First-principles data

According to Boltzmann equation in r2SCAN+U, BFeO4Pb (Pnma) (remark: without scattering by spins) has a κ_lat anisotropy ratio (max/min) at 300 K from BTE calculations using r2SCAN with a Hubbard U correction of 1.87, a lattice thermal conductivity along the least conductive direction at 300 K (BTE, r2SCAN+U) of 2.11 W m⁻¹ K⁻¹ and a r2SCAN+U direction-averaged lattice thermal conductivity κL at 300 K of 2.97 W m⁻¹ K⁻¹.
According to Boltzmann equation in r2SCAN+U, the strontium calcium copper oxide SrCaCu2O4 (P4/mmm) (remark: without scattering by spins) has a κ_lat anisotropy ratio (max/min) at 300 K from BTE calculations using r2SCAN with a Hubbard U correction of 2.21, a lattice thermal conductivity along the least conductive direction at 300 K (BTE, r2SCAN+U) of 4.64 W m⁻¹ K⁻¹, a r2SCAN+U BTE lattice thermal conductivity κ_lat at 300 K, averaged over x, y and z of 8.38 W m⁻¹ K⁻¹ and a r2SCAN+U direction-averaged lattice thermal conductivity κL for 50 nm grains at 300 K of 5.7 W m⁻¹ K⁻¹.
According to Boltzmann equation in r2SCAN+U, CuAl2O4 (copper(II) aluminate) (I4_1/amd) (remark: without scattering by spins) has a κ_lat anisotropy ratio (max/min) at 300 K from BTE calculations using r2SCAN with a Hubbard U correction of 1.15, a lattice thermal conductivity along the least conductive direction at 300 K (BTE, r2SCAN+U) of 6.19 W m⁻¹ K⁻¹, a r2SCAN+U BTE lattice thermal conductivity κ_lat at 300 K, averaged over x, y and z of 6.49 W m⁻¹ K⁻¹ and a r2SCAN+U direction-averaged lattice thermal conductivity κL for 50 nm grains at 300 K of 4.6 W m⁻¹ K⁻¹.
According to Boltzmann equation in r2SCAN+U, double perovskite Ba2MnMoO6 (Fm-3m) (remark: without scattering by spins) has a κ_lat anisotropy ratio (max/min) at 300 K from BTE calculations using r2SCAN with a Hubbard U correction of 1.00, a lattice thermal conductivity along the least conductive direction at 300 K (BTE, r2SCAN+U) of 3.61 W m⁻¹ K⁻¹ and a r2SCAN+U direction-averaged lattice thermal conductivity κL at 300 K of 3.61 W m⁻¹ K⁻¹.
According to Boltzmann equation in r2SCAN+U, orthorhombic Ca3Mn2O7 (Cmc2_1) (remark: without scattering by spins) has a κ_lat anisotropy ratio (max/min) at 300 K from BTE calculations using r2SCAN with a Hubbard U correction of 1.14, a lattice thermal conductivity along the least conductive direction at 300 K (BTE, r2SCAN+U) of 4.35 W m⁻¹ K⁻¹, a r2SCAN+U BTE lattice thermal conductivity κ_lat at 300 K, averaged over x, y and z of 4.65 W m⁻¹ K⁻¹ and a r2SCAN+U direction-averaged lattice thermal conductivity κL for 20 nm grains at 300 K of 2.39 W m⁻¹ K⁻¹.
According to Boltzmann equation in r2SCAN+U, LaNiO4 (P-1) (remark: without scattering by spins) has a κ_lat anisotropy ratio (max/min) at 300 K from BTE calculations using r2SCAN with a Hubbard U correction of 2.00, a lattice thermal conductivity along the least conductive direction at 300 K (BTE, r2SCAN+U) of 5.07 W m⁻¹ K⁻¹ and a r2SCAN+U direction-averaged lattice thermal conductivity κL at 300 K of 7.17 W m⁻¹ K⁻¹.
According to Boltzmann equation in r2SCAN+U, the magnesium vanadium oxide MgVO3 (Cmcm) (remark: without scattering by spins) has a κ_lat anisotropy ratio (max/min) at 300 K from BTE calculations using r2SCAN with a Hubbard U correction of 1.36, a lowest directional κL at 300 K (r²SCAN+U) of 10.6 W m⁻¹ K⁻¹ and a r2SCAN+U BTE lattice thermal conductivity κ_lat at 300 K, averaged over x, y and z of 13.00 W m⁻¹ K⁻¹.
At the Boltzmann equation in r2SCAN+U level, the magnesium manganese oxide Mg3MnO4 (I4/mmm) (remark: without scattering by spins) shows a κ_lat anisotropy ratio (max/min) at 300 K from BTE calculations using r2SCAN with a Hubbard U correction of 1.04, a lattice thermal conductivity along the least conductive direction at 300 K (BTE, r2SCAN+U) of 19.59 W m⁻¹ K⁻¹, a r2SCAN+U BTE lattice thermal conductivity κ_lat at 300 K, averaged over x, y and z of 20.12 W m⁻¹ K⁻¹ and a r2SCAN+U direction-averaged lattice thermal conductivity κL for 20 nm grains at 300 K of 6.37 W m⁻¹ K⁻¹.
According to Boltzmann equation in r2SCAN+U, NiGa2O4 (Imma) (remark: without scattering by spins) has a κ_lat anisotropy ratio (max/min) at 300 K from BTE calculations using r2SCAN with a Hubbard U correction of 1.04, a lattice thermal conductivity along the least conductive direction at 300 K (BTE, r2SCAN+U) of 35.41 W m⁻¹ K⁻¹, a r2SCAN+U BTE lattice thermal conductivity κ_lat at 300 K, averaged over x, y and z of 35.96 W m⁻¹ K⁻¹ and a r2SCAN+U direction-averaged lattice thermal conductivity κL for 50 nm grains at 300 K of 10.0 W m⁻¹ K⁻¹. In experiments on NiGa2O4 (alloy, Fd-3m), the thermal conductivity is 4 W/(m K) (film, 40 nm, 295 K, time-domain thermoreflectance).
According to Boltzmann equation in r2SCAN+U, Bi2NiO6 (P42/mnm) (remark: without scattering by spins) has a κ_lat anisotropy ratio (max/min) at 300 K from BTE calculations using r2SCAN with a Hubbard U correction of 1.05, a lowest directional κL at 300 K (r²SCAN+U) of 10.69 W m⁻¹ K⁻¹ and a r2SCAN+U BTE lattice thermal conductivity κ_lat at 300 K, averaged over x, y and z of 10.86 W m⁻¹ K⁻¹.
At the Boltzmann equation in r2SCAN+U level, fresnoite-type O8Rb2V3 (remark: without scattering by spins) shows a κ_lat anisotropy ratio (max/min) at 300 K from BTE calculations using r2SCAN with a Hubbard U correction of 3.05, a lattice thermal conductivity along the least conductive direction at 300 K (BTE, r2SCAN+U) of 0.42 W m⁻¹ K⁻¹ and a r2SCAN+U direction-averaged lattice thermal conductivity κL at 300 K of 0.994 W m⁻¹ K⁻¹.
According to Boltzmann equation in r2SCAN+U, the magnesium nickel oxide MgNi4O8 (R-3m) (remark: without scattering by spins) has a κ_lat anisotropy ratio (max/min) at 300 K from BTE calculations using r2SCAN with a Hubbard U correction of 4.59, a lattice thermal conductivity along the least conductive direction at 300 K (BTE, r2SCAN+U) of 9.66 W m⁻¹ K⁻¹, a r2SCAN+U BTE lattice thermal conductivity κ_lat at 300 K, averaged over x, y and z of 32.81 W m⁻¹ K⁻¹ and a r2SCAN+U direction-averaged lattice thermal conductivity κL for 20 nm grains at 300 K of 8.87 W m⁻¹ K⁻¹.
At the Boltzmann equation in r2SCAN+U level, FeNi2O6Sb (R3) (remark: without scattering by spins) shows a κ_lat anisotropy ratio (max/min) at 300 K from BTE calculations using r2SCAN with a Hubbard U correction of 1.03, a lattice thermal conductivity along the least conductive direction at 300 K (BTE, r2SCAN+U) of 13.71 W m⁻¹ K⁻¹, a r2SCAN+U BTE lattice thermal conductivity κ_lat at 300 K, averaged over x, y and z of 13.86 W m⁻¹ K⁻¹ and a r2SCAN+U direction-averaged lattice thermal conductivity κL for 20 nm grains at 300 K of 4.18 W m⁻¹ K⁻¹.
At the Boltzmann equation in r2SCAN+U level, Mg3VO4 (P2/c) (remark: without scattering by spins) shows a κ_lat anisotropy ratio (max/min) at 300 K from BTE calculations using r2SCAN with a Hubbard U correction of 1.34, a lattice thermal conductivity along the least conductive direction at 300 K (BTE, r2SCAN+U) of 19.62 W m⁻¹ K⁻¹ and a r2SCAN+U direction-averaged lattice thermal conductivity κL at 300 K of 23.2 W m⁻¹ K⁻¹.
At the Boltzmann equation in r2SCAN+U level, Cr2F5 (dichromium pentafluoride) (C2/c) (remark: without scattering by spins) shows a κ_lat anisotropy ratio (max/min) at 300 K from BTE calculations using r2SCAN with a Hubbard U correction of 2.36, a lattice thermal conductivity along the least conductive direction at 300 K (BTE, r2SCAN+U) of 2.18 W m⁻¹ K⁻¹ and a r2SCAN+U BTE lattice thermal conductivity κ_lat at 300 K, averaged over x, y and z of 3.95 W m⁻¹ K⁻¹.
At the Boltzmann equation in r2SCAN+U level, ClCrCu6O8 (Fm-3m) (remark: without scattering by electrons or spins; metallic, and in good metals electrons carry most of the heat; the lattice part leaves out scattering by electrons, so may be too high) shows a κ_lat anisotropy ratio (max/min) at 300 K from BTE calculations using r2SCAN with a Hubbard U correction of 1.00, a lattice thermal conductivity along the least conductive direction at 300 K (BTE, r2SCAN+U) of 9.03 W m⁻¹ K⁻¹ and a r2SCAN+U BTE lattice thermal conductivity κ_lat at 300 K, averaged over x, y and z of 9.03 W m⁻¹ K⁻¹.
According to Boltzmann equation in r2SCAN+U, VO (vanadium(II) oxide) (Pmmn) (remark: without scattering by spins) has a κ_lat anisotropy ratio (max/min) at 300 K from BTE calculations using r2SCAN with a Hubbard U correction of 1.32, a lattice thermal conductivity along the least conductive direction at 300 K (BTE, r2SCAN+U) of 55.73 W m⁻¹ K⁻¹, a r2SCAN+U BTE lattice thermal conductivity κ_lat at 300 K, averaged over x, y and z of 63.88 W m⁻¹ K⁻¹ and a r2SCAN+U direction-averaged lattice thermal conductivity κL for 20 nm grains at 300 K of 16.1 W m⁻¹ K⁻¹.
According to Boltzmann equation in r2SCAN+U, the lithium copper tungsten oxide Li2CuW2O8 (P-1) (remark: without scattering by spins) has a κ_lat anisotropy ratio (max/min) at 300 K from BTE calculations using r2SCAN with a Hubbard U correction of 1.93, a lattice thermal conductivity along the least conductive direction at 300 K (BTE, r2SCAN+U) of 3.22 W m⁻¹ K⁻¹, a r2SCAN+U BTE lattice thermal conductivity κ_lat at 300 K, averaged over x, y and z of 4.69 W m⁻¹ K⁻¹ and a r2SCAN+U direction-averaged lattice thermal conductivity κL for 50 nm grains at 300 K of 2.9 W m⁻¹ K⁻¹.
According to Boltzmann equation in r2SCAN+U, quadruple perovskite Cr4Cu3O12Y (remark: without scattering by electrons or spins) has a κ_lat anisotropy ratio (max/min) at 300 K from BTE calculations using r2SCAN with a Hubbard U correction of 1.00, a lattice thermal conductivity along the least conductive direction at 300 K (BTE, r2SCAN+U) of 7.69 W m⁻¹ K⁻¹ and a r2SCAN+U direction-averaged lattice thermal conductivity κL at 300 K of 7.69 W m⁻¹ K⁻¹.
According to Boltzmann equation in r2SCAN+U, the iron gallium oxide FeGa2O4 (Imma) (remark: without scattering by spins) has a κ_lat anisotropy ratio (max/min) at 300 K from BTE calculations using r2SCAN with a Hubbard U correction of 1.05, a lattice thermal conductivity along the least conductive direction at 300 K (BTE, r2SCAN+U) of 21.07 W m⁻¹ K⁻¹, a r2SCAN+U BTE lattice thermal conductivity κ_lat at 300 K, averaged over x, y and z of 21.49 W m⁻¹ K⁻¹ and a r2SCAN+U direction-averaged lattice thermal conductivity κL for 50 nm grains at 300 K of 8.1 W m⁻¹ K⁻¹.